First-principles data

When vanadium at the W position (next to 3 S and 3 Te) in S7 Ta2 Te1 W2 (P3m1) (1 of 8 replaced) is calculated with rVV10, the substitution energy is -0.4 eV.
When Au substituting for Hg in stannite Cu2HgGeS4 (I-42m) (1 in 4) is calculated with HSE06 hybrid DFT, the computed widest gap near the Fermi level is 1.070 eV and the computed gap between filled and empty levels is 0.000 eV. In experiments on undoped Cu2HgGeS4 (high-temperature orthorhombic, Pmn21), the band gap is 1.6 eV.
We ran r2SCAN meta-GGA on Al3 La1 O12 Sr3 Ta1 (Amm2) and found that its density of states within about 0.4 eV of the Fermi level is 0.425 states/eV per atom.
We ran r2SCAN meta-GGA on a neutral In vacancy in YSc2InN4 (Cmmm) (32-atom cell, from the pure elements) and found that its formation energy is 5.9 eV.
When Ni3 Ru5 (P-6m2) is calculated with DFT (PBEsol), the density of states within about 0.4 eV of the Fermi level is 1.206 states/eV per atom.
We ran r2SCAN meta-GGA on Al1 N4 Sc1 Y2(010) surface (C2/m) (8.1 Å thick) (remark: doubtful: it includes the strain energy of another functional's geometry) and found that its surface energy is 2.3 J/m2.
When SnGe5Si5C (Cm) is calculated with PET-OMat-S (machine-learned potential), the bulk modulus is 72 GPa.
We ran r2SCAN meta-GGA on Ta5Ru7 (P-3m1) and found that its density of states within about 0.4 eV of the Fermi level is 1.029 states/eV per atom.
We ran HSEsol on Al2 In3 P3 Sb2(010) surface (Cm) (4.2 Å thick) and found that its computed band gap is 2.3 eV.
We ran PET-OMat-S (machine-learned potential) on Ga3 In1 Ir4 La2 (P-4m2) and found that its bulk modulus is 125 GPa.
When Ag1 Zn1 Zr4(110) surface (P4/mmm) (9.2 Å thick) is calculated with r²SCAN+D3(BJ)-ATM, the work function is 4.1 eV.
We ran r2SCAN meta-GGA on Ca substituting for Sn in L12 Ni3Sn (Pm-3m) (1 in 8) and found that its substitution energy is 1.6 eV.
When the (010) surface of SrScCuTe3 (P21/m) (6.3 Å film) is calculated with PET-OMAD-S (machine-learned potential), the surface energy is 0.6 J/m2.
When As1 Ga3 In2 Sb4 (Imm2) is calculated with PET-OMAD-S (machine-learned potential), the elastic Debye temperature is 220.0 K.
We ran HSE06 hybrid DFT on Al2 As3 B1(010) surface (Imm2) (22.8 Å thick) and found that its surface energy is 1.0 J/m2.
When As2 In3 P1(10-10) surface (P-3m1) (6.8 Å thick) is calculated with HISS, the computed band gap is 0.0 eV. As measured, bulk As2 In3 P1 (alloy, F-43m) has a band gap of 0.7 eV (0 K, transmission edge and photoluminescence).